First-principles data

Task: estimate the DFT (PBEsol) result for SrRuO3 [Pnma].
Answer: shear modulus 80 GPa and Young's modulus 202 GPa
In experiments on it, the shear modulus is 60.1 GPa (sound velocities) and the Young's modulus is 161 GPa (sound velocities).

Q: What does r2SCAN meta-GGA give for orthorhombic W3TiKSi8N16 [No. 38]?
A: The shear modulus is 55 GPa and the Young's modulus is 140 GPa.